Calculated properties

Na2ZnSiTe4 in I-4 by evGW0@r²SCAN → computed band gap E_g 2.92 eV
Lu2RuP in Amm2, cell parameters taken from La2RuP by DFT (r2SCAN) → density of states N(E) averaged over approximately E_F ± 0.2 eV 0.609 states/eV per atom, average band velocity magnitude at E_F 3.377 10⁵ m/s, polarization-averaged intraband plasma energy 2.982 eV, ⟨ρλ⟩ (orientational average) 21.90 10⁻¹⁶ Ω m²
Al5N2Sb3 in Imm2 by PET-OMat-S (machine-learned potential) → Hill shear modulus 26.86 GPa, E_VRH 71.82 GPa, ν (Hill average) 0.337, longitudinal wave velocity of the polycrystalline aggregate 4.983 km/s, transverse sound velocity v_t of the polycrystalline aggregate 2.472 km/s, θ_D from elastic constants 304.6 K
KMgCuS2 in P2/c, pressure: 1.5 GPa by DFT (PBEsol) (remark: without LO-TO splitting) → maximum zone-center phonon frequency (no LO-TO splitting) 426 cm-1
BeZn5S6 in P3m1 by DFT (r2SCAN) → hole effective mass (harmonic mean over directions) 0.529 m_0
Sn2Si5Ge in Pm by RPA@r²SCAN → E_form 0.12 eV per atom
Ti2CuSn in P4/mmm by SevenNet-l3i5 (machine-learned potential) → C44 70.10 GPa, ν (Hill average) 0.327, longitudinal wave velocity of the polycrystalline aggregate 4.975 km/s, transverse sound velocity v_t of the polycrystalline aggregate 2.525 km/s, θ_D from elastic constants 330.5 K
Li4Zr2Se3S3 in Cm by DFT (PBEsol) (remark: doubtful) → total (electronic + ionic) dielectric constant 28.1
gallium(II) sulfide (GaS) in Fmm2 by rVV10 → cell volume per atom 22.6 Å^3/atom [lab value: GaS (P63/mmc): volume = 21.57 Å³/atom (diffraction)]
V2Pt in Fmmm by DFT (LDA) (remark: doubtful: it includes the strain energy of another functional's geometry) → E_form -0.32 eV per atom
Li4SrAs2 in R-3m by MACE-MPA-0 (machine-learned potential) → lowest optical-branch frequency at the BZ center (negative for an imaginary mode) 86.28 cm-1
AuIn4AlSe8 in P-42m by DFT (r2SCAN) → electron effective mass m* 0.14 m_0
LiCaBN2 in I-4m2 by N12 → cell volume per atom 15.7 Å^3/atom
CsHO in Cmc21, (001)-plane biaxial strain: +3% by MACE-MPA-0 (machine-learned potential) → cell volume per atom 21.1 Å^3/atom
Ga7P3As2Sb2 in R3m by DFT (PBEsol) → Hill shear modulus 40.96 GPa, E_VRH 102.2 GPa, C11 128.2 GPa, C12 39.67 GPa, C13 33.02 GPa, C33 140.5 GPa
In2GaAlP4 in Cm, -1.2% biaxial strain in the (100) plane by DFT (LDA) → cell volume per atom 21.9 Å^3/atom